Simulation summary

We ran HSE06 on InSb (indium antimonide) [P3m1, No. 156] and found that its computed max. energy gap near EF is 0.461 eV and its computed HOMO-LUMO gap is 0.461 eV. Measurements on InSb (ZnS type, F-43m) find a band gap of 0.17 eV (298 K).
We ran HISS on F substituting for O (next to 1 Cu and 2 W) in CuGaW2O8 [C2/c] (1 in 32) (remark: doubtful) and found that its computed max. energy gap near EF is 1.613 eV.
When a neutral P-on-S antisite (next to 2 Cu and 2 Pt) in PtCuPS2 [Cmc21] (30-atom cell) is calculated with HSE06, the computed max. energy gap near EF is 0.554 eV and the computed HOMO-LUMO gap is 0.000 eV.
When N incorporated on the O sublattice (5-fold site) in TiCa₆O₈ [Fm3̄m, No. 225] (dopant: N, 6.25%) is calculated with HSE06 (remark: doubtful: the cells may be in different spin or electronic states, so their differences needn't come from the stated change), the computed max. energy gap near EF is 2.338 eV and the computed HOMO-LUMO gap is 1.609 eV.
When Sn incorporated on the Ga sublattice in GaCuBr₄ [I4̄, No. 82] (dopant: Sn, 20%) is calculated with r2SCANh, the computed max. energy gap near EF is 1.674 eV, the computed HOMO-LUMO gap is 0.875 eV, the total spin moment per cell is 1 μ_B and the highest spin magnetic moment among all atomic sites is 0.186 μ_B.
We ran HSE06 on ordered Mg₀.₅Cd₀.₅Se [Pmc2₁, No. 26] and found that its computed max. energy gap near EF is 2.545 eV and its computed HOMO-LUMO gap is 2.545 eV.
When Cd incorporated on the Au sublattice (site 2 of 2) in Au₄Tl₂S₃ [Pmmn, No. 59] (1/16 substitution) is calculated with HSE06, the computed max. energy gap near EF is 1.569 eV and the computed HOMO-LUMO gap is 0.000 eV. In the lab, undoped Au4Tl2S3 (phase not stated) shows a band gap of 1.63 eV (direct).
When Cu4In3GaO8 [P2/m] is calculated with LDA, the computed max. energy gap near EF is 0.281 eV and the computed HOMO-LUMO gap is 0.281 eV.
We ran HSE06 on ScGeNbO₆ [P4₂nm, No. 102] and found that its computed max. energy gap near EF is 3.726 eV and its computed HOMO-LUMO gap is 3.726 eV.
When Pb incorporated on the Te sublattice (site 3 of 3) in monoclinic arsenic telluride (1/18 substitution) is calculated with HSE06, the computed max. energy gap near EF is 0.658 eV and the computed HOMO-LUMO gap is 0.658 eV. Experiment gives undoped As2Te3 (monoclinic, C2/m) a band gap of 1.0 eV (0 K).
When Sr incorporated on the Ba sublattice in tetragonal barium titanate [P4mm, No. 99] (1/8 substitution) is calculated with HSE06, the computed max. energy gap near EF is 3.375 eV and the computed HOMO-LUMO gap is 3.375 eV. In the lab, undoped BaTiO3 (P4mm) shows a band gap of 3.3 eV.
When Cl incorporated on the Se sublattice (site 2 of 3) in Pt₂ZrS₃Se₃ [P3m1, No. 156] (1/12 substitution) is calculated with r2SCAN+D3(BJ), the computed max. energy gap near EF is 0.471 eV and the computed HOMO-LUMO gap is 0.000 eV.
When Ba incorporated on the Hf sublattice in 1T-hafnium disulfide (1/9 substitution) is calculated with HSE06, the computed max. energy gap near EF is 1.432 eV, the computed HOMO-LUMO gap is 0.568 eV, the total spin moment per cell is 1.994 μ_B and the highest spin magnetic moment among all atomic sites is 0.243 μ_B. When undoped HfS2 (1T octahedral layered, P-3m1) is measured, the band gap is 1.96 eV.
We ran HSE06 on neutral H at an interstitial site in ordered Si₀.₅Ge₀.₅ [R3, No. 146] (48-atom simulation cell) and found that its computed max. energy gap near EF is 0.639 eV and its computed HOMO-LUMO gap is 0.000 eV. In experiments on Si0.5Ge0.5 (alloy, amorphous), the optical gap is 1.45 eV (film, hydrogenated a-Si,Ge:H, about 50 at.% Ge, glow discharge, Tauc plot).
We ran rev-vdW-DF2 on Ta substituting for Ag in chalcopyrite AgGaSe2 [I-42d] (1 in 10) and found that its computed max. energy gap near EF is 0.252 eV and its computed HOMO-LUMO gap is 0.000 eV. As measured, undoped AgGaSe2 (chalcopyrite, I-42d) has a band gap of 1.8 eV (298 K, direct).
We ran M06-SX on Se incorporated on the S sublattice (site 4 of 6) in TlSbP₂S₆ [P2₁, No. 4] (1/24 substitution) and found that its computed max. energy gap near EF is 3.029 eV and its computed HOMO-LUMO gap is 3.029 eV. Measurements on undoped TlSbP2S6 (P21) find a band gap of 2.34 eV (powder, diffuse reflectance).
We ran PBEsol on AlGa₂As₃ [I4̄m2, No. 119] (-1.2% biaxial strain in the (001) plane) and found that its computed max. energy gap near EF is 0.868 eV and its computed HOMO-LUMO gap is 0.868 eV.
We ran HSEsol on Sn incorporated on the Ge sublattice (site 6 of 7) in Ge₇S₂Se₂Te₃ [Cm, No. 8] (1/28 substitution) and found that its computed max. energy gap near EF is 0.563 eV and its computed HOMO-LUMO gap is 0.563 eV.
We ran HSE06 on ordered Sn₀.₀₆₂₅Ge₀.₈₇₅Si₀.₀₆₂₅ [R3m, No. 160] and found that its computed max. energy gap near EF is 0.251 eV and its computed HOMO-LUMO gap is 0.251 eV.
We ran DD-r2SCANH on ordered W₀.₅Mo₀.₅Se₂ [P6̄m2, No. 187] and found that its computed max. energy gap near EF is 1.407 eV and its computed HOMO-LUMO gap is 1.407 eV. In experiments on W0.5Mo0.5Se2 (monolayer, P63/mmc), the optical gap is 1.57 eV (monolayer, 300 K, photoluminescence).
We ran PBEsol on CuLaS₂ [P2₁/c, No. 14] and found that its computed max. energy gap near EF is 1.191 eV and its computed HOMO-LUMO gap is 1.191 eV.
We ran HSE06 on Cd₂B₂O₅ (cadmium pyroborate) [P1̄, No. 2] and found that its computed max. energy gap near EF is 4.315 eV and its computed HOMO-LUMO gap is 4.315 eV.
We ran HSE06 on In3Al3As2Sb4 [Cm] and found that its computed max. energy gap near EF is 0.465 eV and its computed HOMO-LUMO gap is 0.465 eV.
We ran M06-2X on Se incorporated on the Po sublattice in rock-salt strontium polonide (1/16 substitution) and found that its computed max. energy gap near EF is 4.541 eV and its computed HOMO-LUMO gap is 4.541 eV.
We ran HSE06 on Au substituting for Cd in Na2CdGe2S6 [Cc] (1 in 4) and found that its computed max. energy gap near EF is 1.915 eV, its computed HOMO-LUMO gap is 0.996 eV, its total spin moment per cell is 1 μ_B and its highest spin magnetic moment among all atomic sites is 0.293 μ_B.
When a neutral I interstitial in CsCaI3 [R-3c] (30-atom cell) is calculated with DD-r2SCANH (remark: doubtful: the cell, or its vacuum, may be too small for this result), the computed max. energy gap near EF is 3.099 eV, the computed HOMO-LUMO gap is 2.474 eV and the highest spin magnetic moment among all atomic sites is 0.411 μ_B.
We ran GW (G0W0@r2SCAN) on Au incorporated on the Y sublattice in wakefieldite (yttrium orthovanadate) (1/6 substitution) and found that its computed max. energy gap near EF is 2.435 eV and its computed HOMO-LUMO gap is 2.160 eV. In experiments on undoped YVO4 (I41/amd), the band gap is 3.8 eV.
When GeSb₄Se₇ [P3̄m1, No. 164] is calculated with HSEsol, the computed max. energy gap near EF is 0.341 eV and the computed HOMO-LUMO gap is 0.341 eV.
When ordered Mg₀.₁₂₅Cd₀.₁₂₅Zn₀.₇₅S [P4̄2m, No. 111] is calculated with PBEsol, the computed max. energy gap near EF is 1.990 eV and the computed HOMO-LUMO gap is 1.990 eV.
We ran mBEEF on neutral antisite Te on the Bi sublattice in Bi₂MgTe₄ [R3̄m, No. 166] (28-atom simulation cell) and found that its computed max. energy gap near EF is 0.247 eV and its computed HOMO-LUMO gap is 0.000 eV.
When Ge incorporated on the In sublattice in Ga₅InS₆ [P3m1, No. 156] (1/4 substitution) is calculated with HSE06+D3(BJ) (remark: doubtful), the computed max. energy gap near EF is 1.096 eV, the total spin moment per cell is 0.500 μ_B and the highest spin magnetic moment among all atomic sites is 0.103 μ_B.
When Co incorporated on the Mn sublattice in MnCa₂SbO₆ [P2₁/m, No. 11] (1/4 substitution) is calculated with HSE06 (remark: not the ground state; doubtful: the cell isn't fully relaxed), the computed max. energy gap near EF is 1.489 eV, the computed HOMO-LUMO gap is 1.489 eV, the total spin moment per cell is 14 μ_B and the highest spin magnetic moment among all atomic sites is 3.555 μ_B.